First-principles data

We ran PET-OMAD-S (machine-learned potential) on W2MoN3 [Imm2] (Imm2 order with 42% unlike pairs) and found that its energy relative to the Imm2 ordering with 50% unlike pairs is -0.211 meV/atom.
When orthorhombic Zr3TaTi4Si8 [Pmm2] is calculated with DFT-PBEsol, the density of states within about 0.4 eV of the Fermi energy is 0.574 states/eV per atom.
We ran MACE-MPA-0 (machine-learned potential) on orthorhombic ReMn5Pt2 [Amm2] (uniaxial [001] strain of -0.8%) and found that its strain-induced change in total energy is 0.545 meV/atom and its axial stress under uniaxial loading (tensile positive) is -1.621 GPa.
When tetragonal Pt5InSi [P4/mmm] is calculated with DFT-PBE, the E_f is -0.5 eV per atom.
We ran DFT-PBE on rhombohedral BaPbH6 [R-3m] (under 16 GPa pressure) and found that its atomic volume is 11 Å^3/atom.
We ran DFT-PBE on orthorhombic Sr2Cu3InO7 [Pmmm] (uniaxial [001] strain of +2%) and found that its longest In–neighbour distance in the first coordination sphere is 2.358 Å and its ⟨ε⊥⟩ is -0.392 %.
We ran DFT-PBE on trigonal MgCd2Zn3O6 [P3m1] (+2% (0001) biaxial strain, out-of-plane dimension fixed) and found that its hole eff. mass (directional harmonic avg.) is 0.520 m_0.
We ran MS2 on orthorhombic hafnium monosilicide (HfSi) [Cmmm] (using the TiSi cell parameters) and found that its density of states within about 0.2 eV of the Fermi energy is 0.308 states/eV per atom and its avg. Fermi velocity vF is 7.118 10⁵ m/s.
When NbW2ReSe8 [P3m1] (+4.5% shear strain between [11-20] and [1-100]) is calculated with PBE+D3(BJ), the average nearest-neighbor distance ⟨dNN⟩ is 2.531 Å, the distance from rhenium to the closest atom in its first coordination shell is 2.499 Å and the longest Re–neighbour distance in the first coordination sphere is 2.534 Å.
When tetragonal ordered Sc0.5Al0.5N [P4/mmm] (under 9 GPa pressure) is calculated with DFT-PBE (remark: without LO-TO splitting), the highest Γ-point phonon frequency is 653 1/cm.
We ran DFT-r2SCAN on GaSc3O6 [R-3] and found that its lowest zone-center optical phonon frequency (negative if imaginary) is 173.7 1/cm, its mean clamped-ion dielectric constant is 4.168, its mean long-wavelength refractive index is 2.042 and its birefringence n∥ − n⊥ relative to the optic axis is -0.098.
When rhombohedral ordered Sn0.75Si0.25O2 [R-3] (+1.6% equibiaxial strain in (0001)) is calculated with rigid-ion Morse (force field), the atomic volume is 11 Å^3/atom.
When GeSi2O6 [C222] (+0.5% uniaxial strain along [001]) is calculated with PBE0, the calculated VBM–CBM gap is 7.4 eV.
We ran PET-OMAD-S (machine-learned potential) on wurtzite zinc sulphide [P63mc] (uniaxial [11-20] strain of -1.2%) and found that its strain-induced change in total energy is 0.840 meV/atom and its axial stress under uniaxial loading (tensile positive) is -1.179 GPa.
When cubic SZO (SrZrO3) [Pm-3m] (under 5 GPa pressure) is calculated with BLYP, the atomic volume is 14 Å^3/atom. In experiments on SrZrO3 (Pnma) at ambient pressure, the volume is 13.79 Å³/atom (diffraction).
We ran DFT-r2SCAN on hexagonal BaAlGa [P-6m2] and found that its Debye temperature from elastic constants is 271.8 K.
We ran DFT-PBE on tetragonal K3SbNb2O9 [P4/mmm] and found that its E_f is -2.2 eV per atom.
We ran DFT-r2SCAN on rhombohedral In2Ga2NSb3 [R3m] and found that its atomic volume is 28 Å^3/atom.
When cubic ordered Si0.625Ge0.375 [P-43m] is calculated with DFT-PBEsol, the E_f is 0.0 eV per atom.
When hexagonal gallium(II) telluride (GaTe) [P63mc] is calculated with rev-vdW-DF2 (remark: doubtful: the gap is so narrow that the bands may be crossed or inverted), the calculated VBM–CBM gap is 0.0 eV. When GaTe (layered, C2/m) is measured, the band gap is 1.8 eV (0 K).
When rhombohedral CoAl2B6 [R-3m] is calculated with DFT-PBE (remark: not the ground state), the density ρ is 3.954 g/cm^3, the average nearest-neighbor distance ⟨dNN⟩ is 1.929 Å, the unit-cell parameter a is 5.177 Å, the lattice parameter c is 9.647 Å and the average distance from the Co site to its 12 nearest neighbors is 2.357 Å.
We ran revPBE on trigonal ordered Cd0.5Hg0.5S0.5Te0.5 [P3m1] (+1.6% equibiaxial strain in (0001)) and found that its strain-induced change in total energy is 3.090 meV/atom and its mean biaxial stress (tension positive) is 0.943 GPa.
We ran DFT-PBE on Cr3Ge [Pm-3n] and found that its atomic volume is 12 Å^3/atom.
When KAuS5 [Ibam] is calculated with DFT-PBEsol, the calculated smallest direct gap is 1.736 eV.